| Crystal | Symmetry | System | Method | Remark | Work function [eV] | expt. |
|---|---|---|---|---|---|---|
| Hf$_2$Ge | - | (101) surface slab, roughly 8 Å in thickness, outermost Hf sites occupied by Zn | PBEsol | - | 4.24 | - |
| (110) NiCuAl$_2$ surface | P4/mmm | 10.2 Å slab | PBEsol | - | 4.69 | - |
| (110) W$_2$CoNi surface | Pmmm | 8.6 Å slab | PBEsol | - | 5.21 | - |
| HfNi | - | (001) surface slab, approximately 8 Å thick | optB88-vdW | - | 4.26 | - |
| (11-20) CSi$_3$ surface | R3m | 9.9 Å slab | PBEsol | - | 4.75 | - |
| (110) CsCl-type RuAl surface | - | 6.4 Å slab | r2SCAN+D3(BJ)+SOC | - | 4.76 | - |
| (010) ZrTiSiGe surface | P2$_1$/m | 5.6 Å slab | PBEsol | - | 3.91 | - |
| NiAl$_2$ | - | (001) surface slab, t$_{film}$ ≈ 12 Å, surface ∥ parent {001}_tet, Sn replacing the outermost Al | PBEsol | - | 4.65 | - |
| B2 TiZn | Pm-3m | (110) surface, 13.1 Å film | PBEsol | - | 4.64 | - |
| PTaC2 | - | Sb substituting for P (4-fold site) in a sheet, 1 in 8 | PBE | doubtful | 5.49 | - |
| ZrTi5N6 | C2/m | (100) surface, 6.5 Å film | PBE | - | 3.03 | - |
| (001) ordered Ta$_{0.5}$Nb$_{0.5}$W surface | C2/c | 4.6 Å slab | LDA | - | 4.47 | - |
| Fe2CoNi | Imm2 | (100) surface, 3.7 Å film | PBE | - | 4.23 | - |
| 1T-VTe$_2$ | P-3m1 | two-dimensional crystal, thickness of 3 layers | r2SCAN+rVV10 | doubtful | 4.77 | VTe2 (P-3m1): work function 4.7 eV (film, 1 layer, (001) face, 300 K, synchrotron photoemission) |
| LiAu3 | - | (111) film, about 9 Å thick, with Al for the outermost Au | PBEsol | - | 4.14 | - |
| NbS2 | P-3m1 | sheet, 3 layers | PBE+D2 | - | 5.40 | - |
| (110) B2 LiHg surface | - | 4.6 Å slab | LDA | - | 3.66 | - |
| (010) NbWCN surface | Cm | 4.4 Å slab | LDA | - | 4.37 | - |
| (11-20) CuZnS$_2$ surface | P3m1 | 3.7 Å slab | PBE | - | 6.00 | - |
| Au$_4$Ag | - | (001) surface slab, parent-cubic {110} orientation, with a thickness of about 7 Å | r2SCAN | - | 4.96 | - |
| (110) PtNiCuZn surface | Pmm2 | 4.3 Å slab | PBE | - | 5.01 | - |
| (110) CoNiAl$_2$ surface | P4/mmm | 6.1 Å slab | PBE | - | 4.78 | - |
| ZrNiGe2 | Pmn21 | (100) surface, 3.9 Å film | r2SCAN | - | 4.48 | - |
| (11-20) ordered Ta$_{0.5}$Nb$_{0.5}$N surface | P-6m2 | 5.9 Å slab | PBEsol | - | 3.99 | - |